Calculated properties

PET-OMat-S (machine-learned potential) run on Ta2FeSi2 [P4/mbm] finished: cell volume per atom = 14 A^3/atom
PET-OMat-S (machine-learned potential) run on C15 NbCo2 [Fd-3m] finished: cell volume per atom = 13 A^3/atom; vs measured: volume 12.95 Å³/atom (diffraction)
rSCAN run on CdGeO3 [R-3c], at 10 GPa finished: cell volume per atom = 10 A^3/atom; vs measured: CdGeO3 (C2/c) at ambient pressure: volume 12.98 Å³/atom (diffraction)
r2SCAN run on WV2Ti [Immm, no. 71], under biaxial strain of -3% in the (100) plane finished: cell volume per atom = 14 A^3/atom
rev-vdW-DF2 run on W2NbS5Te [Cm, no. 8], under biaxial strain of -0.5% in the (010) plane finished: cell volume per atom = 19 A^3/atom
PET-OMat-S (machine-learned potential) run on Au5Cr3 [Cmmm, no. 65], under biaxial strain of -1.5% in the (001) plane (remark: not the ground state) finished: cell volume per atom = 17 A^3/atom
PBEsol run on Lu8O8H7F [R3m, no. 160], pressurized to 10 GPa finished: cell volume per atom = 11 A^3/atom
PET-OMAD-S (machine-learned potential) run on ZnPd2Y [Pmma, no. 51] finished: cell volume per atom = 18 A^3/atom
PET-OMat-S (machine-learned potential) run on Ru3Pt2NiAl2 [P4/mmm] finished: cell volume per atom = 14 A^3/atom
HSE06 run on CuLaGe [P-6m2, no. 187], under biaxial strain of -0.75% in the (0001) plane finished: cell volume per atom = 22 A^3/atom
mBEEF run on MoTi4CN2 [P-6m2, no. 187] finished: cell volume per atom = 11 A^3/atom
HSE06 run on Cu4Sr2Ba [Immm, no. 71] finished: cell volume per atom = 28 A^3/atom
PBEsol run on SnSrBaO4 [Cmcm, no. 63] finished: cell volume per atom = 16 A^3/atom
LDA run on Xe [Im-3m, no. 229], pressurized to 3 GPa finished: cell volume per atom = 41 A^3/atom
LAK run on Ru2TiSi [Fm-3m, no. 225], uniaxially strained by -0.5% along [110] finished: cell volume per atom = 14 A^3/atom
MACE-MPA-0 (machine-learned potential) run on Mo2SnHfO10 [P-1, no. 2] finished: cell volume per atom = 18 A^3/atom
rVV10 run on C2H6N10S2 [P-1, no. 2], pressurized to 6 GPa finished: cell volume per atom = 9 A^3/atom
MACE-MPA-0 (machine-learned potential) run on Al3NiOs2U3 [P-62m, no. 189] finished: cell volume per atom = 18 A^3/atom
HSE06 run on Nb7Co6 [R-3m] finished: cell volume per atom = 14 A^3/atom
BEEF-vdW run on AuCuBa4As2 [P4/mmm, no. 123] finished: cell volume per atom = 32 A^3/atom
HSE06 run on Pd8Sc [I4/mmm, no. 139] finished: cell volume per atom = 15 A^3/atom
PBEsol run on In2NaAgS4 [I-42m, no. 121] finished: cell volume per atom = 25 A^3/atom
PET-OMat-S+D3(BJ) (machine-learned potential) run on Ti2WS2Se4 [P3m1, no. 156], under biaxial strain of -3% in the (0001) plane finished: cell volume per atom = 19 A^3/atom
HSE06 run on ordered AgPdSb0.5As0.5 [P4mm, no. 99] finished: cell volume per atom = 18 A^3/atom
PBEsol run on RbYbSe2 [R-3m], -1% biaxial strain in the (0001) plane (remark: doubtful: two programs disagree under PBEsol) finished: cell volume per atom = 29 A^3/atom
PBEsol run on CoGe [P63/mmc], started as P63/mmc finished: cell volume per atom = 13 A^3/atom
MS-B86bl run on ordered FeSn0.5Si0.5 [P4/mmm, no. 123] finished: cell volume per atom = 13 A^3/atom
r2SCAN run on ordered Ba0.5Sr0.5CuO4 [P1, no. 1] finished: cell volume per atom = 14 A^3/atom
r2SCAN run on RuPdNi2B2 [Fmm2], -1.6% biaxial strain in the (010) plane finished: cell volume per atom = 10 A^3/atom
MS2 run on Al4NiRh3 [P4/mmm, no. 123] finished: cell volume per atom = 13 A^3/atom
PET-OMAD-S (machine-learned potential) run on Al5FeHf [P4/mmm, no. 123], pressurized to 10 GPa finished: cell volume per atom = 15 A^3/atom
rev-vdW-DF2 run on Pt3Ta2S4Se6 [P3m1, no. 156] finished: cell volume per atom = 21 A^3/atom